Simulation summary

HfVI6 (C2/m); HSE06+D3(BJ); maximum local spin moment: 2.580 μB
Pb2NiF6 (P-3), on the lattice of Sn2NiF6; SCAN0; maximum local spin moment: 1.829 μB
Ca2ZrMnO6 (Fm-3m), on the lattice of Sr2ZrMnO6; PBEsol+U; maximum local spin moment: 2.971 μB
Ni2SiO4 (Fd-3m); DD-r2SCANH; maximum local spin moment: 1.747 μB; vs measured: Ni2SiO4 (Pnma): ordered moment 2.03 μB (for Ni, 2 K, neutron powder diffraction)
rhombohedral CsOsF6 (No. 148); PBEsol; maximum local spin moment: 1.588 μB
FeNi2HgN (P4/mmm); HSE06 (remark: doubtful); maximum local spin moment: 3.111 μB
VInAsF6 (P3), on the lattice of VInSbF6; N12-SX; maximum local spin moment: 2.681 μB
AgNi2AlO4 (I-42m), +1.2% biaxial strain in the (110) plane; PBEsol+U; maximum local spin moment: 1.637 μB
cubic TaCoSn (No. 216), in the unit cell of VCoSn; r2SCAN; maximum local spin moment: 0.000 μB
rhombohedral GdAlO3 (No. 167); TASK; maximum local spin moment: 6.756 μB; vs measured: GdAlO3 (Pnma): ordered moment 6.1 μB (for Gd, below 0.83 of the Néel temperature, neutron diffraction)
hexagonal InFeO3, at 6 GPa; HSE06 (remark: not the ground state); maximum local spin moment: 4.103 μB
tetragonal Ba2VO4 (No. 139); rMS-RPBEl; maximum local spin moment: 0.984 μB
Na2NiBr5 (I4mm); MS1; maximum local spin moment: 0.990 μB
rhombohedral MnS2 (No. 166), biaxially strained by +3.6% in the (0001) plane, cell otherwise fixed; r2SCAN; maximum local spin moment: 3.253 μB; vs measured: unstrained MnS2 (pyrite, Pa-3): ordered moment 5 μB (for Mn)
tetragonal LiMn2GaO4 (No. 121); PBEsol+SOC (remark: not the ground state); maximum local spin moment: 4.358 μB; max. abs. orbital moment on a single atom: 0.001 μB
orthorhombic SrMn2NAs (No. 63), in the unit cell of CaMn2NAs; optB88-vdW; maximum local spin moment: 1.973 μB